First-principles data

GGA-PBEsol run on chalcopyrite AgInS2 (I-42d) finished: computed maximum bandgap in the neighbourhood of the Fermi energy = 0.270 eV, computed HOMO-LUMO energy gap ΔE_HL = 0.270 eV; vs experiment: band gap 1.87 eV (tetragonal chalcopyrite)
GGA-PBEsol run on CrB-type YGe, (010)-oriented surface, 21.5 Å thin film finished: electron work function = 2.58 eV
GGA-PBEsol run on tetragonal rutile vanadium dioxide, (100)-oriented surface, 9.1 Å thin film (remark: doubtful: differences from other cells or methods may come from unequal k-meshes, smearings or other settings) finished: largest local spin magnetic moment μ_spin = 0.973 μ_B
GGA-PBEsol run on beta-Ge3N4 (P63/m), Al substituting for Ge, 8.33% Al finished: unit-cell parameter a = 8.073 Å, c = 3.076 Å, average of the 4 shortest interatomic distances from the doping site = 1.851 Å, ΔV/V (per-atom volumes) = 0.352 %
GGA-PBE run on GaAu2Li4As (Cm) finished: computed energy band gap = 0.00 eV
DFT-LDA run on ZrTiSi2 (Pmn21), (100) surface, 5.6 Å film (remark: doubtful: it includes the strain energy of another functional's geometry) finished: surface energy = 2.18 J/m2
SevenNet-l3i5 (machine-learned potential) run on Ru2Pt (C2/m) finished: cell volume per atom = 14.5 Å³/atom
GGA-PBE run on Ga3AlNAs3 (Cm) finished: mean nearest-neighbour distance of Ga = 2.048 Å, mean nearest-neighbour distance of Al = 1.926 Å
WC run on tin monophosphide, (100) thin film, thickness ≈ 12 Å finished: electron work function = 4.71 eV
r2SCAN+SOC run on Ti3Hf (P4/mmm), (110)-oriented surface, 8.5 Å thin film finished: electron work function = 4.02 eV
GGA-PBEsol run on WK2Br5Cl (I4mm) (remark: doubtful) finished: electronic DOS in a window of about ±0.4 eV centered on the Fermi energy = 0.736 states/eV per atom
r²SCAN run on MoHfN2 (P-6m2), Nb_Hf, sublattice concentration 1/9 finished: unit-cell parameter a = 2.944 Å, c = 5.781 Å, average of the 6 shortest interatomic distances from the doping site = 2.294 Å, ΔV/V (per-atom volumes) = -0.482 %
PBE+D3(BJ) run on PdAs2 (I4/mmm), sheet, 5 layers finished: avg. NN distance r_NN = 2.704 Å, height difference Δz between the highest and lowest atoms = 26.64 Å, average interlayer spacing = 5.800 Å
GGA-PBE run on gallium phosphide (R-3m) finished: formation energy per atom = -0.30 eV atom⁻¹; vs experiment: GaP (zincblende, F-43m): formation enthalpy -100.4 kJ/mol, or -0.5203 eV/atom (298.15 K)
DFT-LDA run on Ta3CN2 (Amm2), (010)-oriented surface, 13.7 Å thin film finished: electronic DOS in a window of about ±0.2 eV centered on the Fermi energy = 0.380 states/eV per atom
HSE run on In2AsSb (P3m1), (11-20)-oriented surface, 8.9 Å thin film finished: computed energy band gap = 1.60 eV; vs experiment: InAs0.50Sb0.50 (alloy, zinc blende, F-43m): band gap 0.11 eV (film, 5 K, magneto-infrared transmission)
PBE+D4 run on hexagonal zinc telluride (P63mc), (10-10)-oriented surface, 11.1 Å thin film finished: valence band maximum below the vacuum level = 5.08 eV; vs experiment: ZnTe (F-43m): ionisation energy 5.79 eV
DFT-LDA run on Al4ZrNa (Pm), Hg_Al (site 1 of 4), sublattice concentration 1/16 finished: electronic DOS in a window of about ±0.4 eV centered on the Fermi energy = 0.470 states/eV per atom
MACE-MPA-0+D3(BJ) (machine-learned potential) run on AlGaP2 (Pmn21) finished: cell volume per atom = 20.3 Å³/atom
GGA-PBEsol run on ZrBeSi (P63/mmc), (11-20) surface, 5.6 Å film finished: avg. NN distance r_NN = 2.354 Å, vertical distance between the film's topmost and bottommost nuclei = 3.902 Å, shortest interatomic distance = 2.158 Å
DFT-LDA run on SnMg (Pmmn), (100)-oriented surface, 10.6 Å thin film finished: electron work function = 3.98 eV
r²SCAN run on HfPtSi2 (Pmc21), neutral Si vacancy (next to 4 Hf, 2 Pt and 4 Si), 32-atom cell finished: electronic DOS in a window of about ±0.4 eV centered on the Fermi energy = 0.443 states/eV per atom
PET-OMat-S (machine-learned potential) run on W2Ta4CN5 (Pm) finished: B_0 = 320 GPa
r²SCAN run on SiGe7 (R3) finished: ρ = 5.379 g/cm^3, avg. NN distance r_NN = 2.414 Å, unit-cell parameter a = 9.775 Å, c = 6.004 Å, average distance from Si to its 4 nearest neighbors = 2.434 Å, average distance from Ge to its 4 nearest neighbors = 2.478 Å